DFT results

Task: estimate the GFN1-xTB (tight binding) result for PbSi7C8 (#156).
Answer: bulk modulus 189 GPa

Q: What does DFT-LDA give for wurtzite Si0.5Ge0.5?
A: The bulk modulus is 86 GPa.

Task: estimate the optB86b-vdW result for bcc Fe.
Answer: bulk modulus 213 GPa
Experimentally, Fe (Im-3m) has a bulk modulus of 160 GPa (approximate).

Task: estimate the PET-MAD-S 1.6 (machine-learned potential) result for SnS (#225) (on the lattice of PbS).
Answer: bulk modulus 40 GPa
When unstrained SnS (alpha) is measured, the bulk modulus is 36.6 GPa.

Task: estimate the PET-OMAD-S (machine-learned potential) result for ScTaC2 (#166).
Answer: bulk modulus 225 GPa

Q: What does LAK give for Rh?
A: The bulk modulus is 234 GPa.
Experimentally, Rh (Fm-3m) has a bulk modulus of 270.4 GPa (298 K, isothermal).

Task: estimate the DFT (PBEsol) result for CsCdSb (#129).
Answer: bulk modulus 19 GPa

Task: estimate the PET-OMat-S (machine-learned potential) result for Mg4MnN4 (#215).
Answer: bulk modulus 114 GPa

Task: estimate the DFT (PBEsol) result for B2 NiAl (#221).
Answer: bulk modulus 174 GPa
When it is measured, the bulk modulus is 166 GPa.

Task: estimate the SevenNet-0 (machine-learned potential) result for IrPt2NiSi4 (#6).
Answer: bulk modulus 155 GPa

Task: estimate the Stillinger-Weber (force field) result for ordered Cd0.5Zn0.5S (#156).
Answer: bulk modulus 79 GPa

Q: What does DFT (PBE) give for Sn2GeSeTe2 (#164)?
A: The bulk modulus is 46 GPa.

Q: What does BLYP give for CsCdI3 (#221)?
A: The bulk modulus is 15 GPa.

Task: estimate the DFT (r2SCAN) result for rock-salt YS.
Answer: bulk modulus 100 GPa
Measurements on it find a bulk modulus of 93 GPa.

Q: What does PBE+D3(BJ) give for rutile GeO2 (P42/mnm) (at 8 GPa) (remark: doubtful)?
A: The bulk modulus is 259 GPa.
In the lab, GeO2 (rutile, P42/mnm) at ambient pressure shows a bulk modulus of 258 GPa (K' fixed at 7).

Q: What does PBE+rVV10L give for zinc-blende GaSb (F-43m)?
A: The bulk modulus is 47 GPa.
In the lab, it shows a bulk modulus of 56.35 GPa (zincblende, single crystal, 300 K).

Task: estimate the DFT (PBEsol) result for Rb4TiSe4 (#215).
Answer: bulk modulus 15 GPa

Q: What does PET-OMAD-S (machine-learned potential) give for HgTe (F-43m)?
A: The bulk modulus is 37 GPa.
In experiments on it, the bulk modulus is 42.3 GPa.

Q: What does PET-OMat-S (machine-learned potential) give for Nb4C3N (Pm-3m) (on the lattice of Zr4C3N)?
A: The bulk modulus is 158 GPa.

Task: estimate the PET-OMat-S (machine-learned potential) result for WN (P63/mmc).
Answer: bulk modulus 382 GPa
As measured, WN (P-6m2) has a bulk modulus of 383 GPa.

Task: estimate the MACE-MPA-0 (machine-learned potential) result for Zn3N2O8 (P21/c).
Answer: bulk modulus 83 GPa

Task: estimate the PET-OMat-S (machine-learned potential) result for ordered InP0.5Sb0.5 (#156).
Answer: bulk modulus 44 GPa

Task: estimate the MACE-MPA-0+D3(BJ) (machine-learned potential) result for Hg2ZnSTe2 (#156).
Answer: bulk modulus 41 GPa

Task: estimate the PET-OMAD-S (machine-learned potential) result for Ga3NPAs (#156).
Answer: bulk modulus 89 GPa